Simulation summary

Task: estimate the r2SCAN result for manganese nickel antimonide (Mn3NiSb2) (P4/nmm).
Answer: formation energy -0.21 eV/atom

Task: estimate the r2SCAN result for calcium technetium oxide (Ca2TcO4) (Pbam).
Answer: density 4.59 g/cm³, energy above competing phases 27 meV/atom and cohesive energy 5.74 eV/atom

Task: estimate the PBE result for LaCrO3 (R-3).
Answer: largest atomic moment 2.40 μB, magnetisation 0.00 T and lead of parallel spins over the best other order -1 meV per magnetic atom
When LaCrO3 (Pnma) is measured, the ordered moment is 2.8 μB (powder, for Cr, neutron diffraction).

Task: estimate the r2SCAN result for zirconium nickel boride (ZrNi4B) (R3m).
Answer: net magnetic moment 0.00 μB/atom

Task: estimate the r2SCAN result for zirconium tin boride (ZrSnB2) (P3m1).
Answer: density 6.60 g/cm³, cohesive energy 5.92 eV/atom and states at Fermi level 0.226 per eV per atom

Q: What does r2SCAN+rVV10 give for rubidium gold telluride (RbAuTe) (P63/mmc)?
A: The energy given off on taking up O2 is 3.79 eV per molecule and the mass that the first step takes up as O2 is 3.9 %.

Task: estimate the PBE+U result for rock-salt nickel monoxide.
Answer: formation energy -1.18 eV/atom
In the lab, NiO (Fm-3m) shows a formation enthalpy of -239.7 kJ/mol (rocksalt, 298 K).

Q: What does spin-polarised G₀W₀@r2SCAN give for wurtzite MnO (P63mc) (start: r²SCAN)?
A: The margin from the conduction edge up to the lowest empty d level by G0W0 from r2SCAN is 3.07 eV.

Task: estimate the PBE result for lithium silicide (Li13Si3) (P2/m).
Answer: net magnetic moment 0.00 μB/atom

Q: What does r2SCAN give for KFeO2 (I-42d)?
A: The computed least direct gap is 2.64 eV.

Task: estimate the r2SCAN+U result for NiCo2Cl6 (P-3m1) (remark: the magnetic order is undecided).
Answer: largest atomic moment 2.67 μB, magnetisation 0.12 T and lead of parallel spins over the best other order 0.0 meV per magnetic atom

Task: estimate the PBE result for scandium vanadium silicide (ScV2Si2) (I4/mmm).
Answer: volume 15.5 Å³/atom

Q: What does r2SCAN+rVV10 give for Ba2ScAlTe4Se (Cmc21)?
A: The volume is 33.6 Å³/atom.

Q: What does r2SCAN give for Yb3SbN (Pm-3m)?
A: The net magnetic moment is 0.00 μB/atom.

Q: What does r2SCAN+U give for magnesium chromium oxide (MgCrO2) (Pmna)?
A: The net magnetic moment is 0.00 μB/atom.

Task: estimate the HSE06 result for PtGeI6 (R-3).
Answer: computed least direct gap 1.29 eV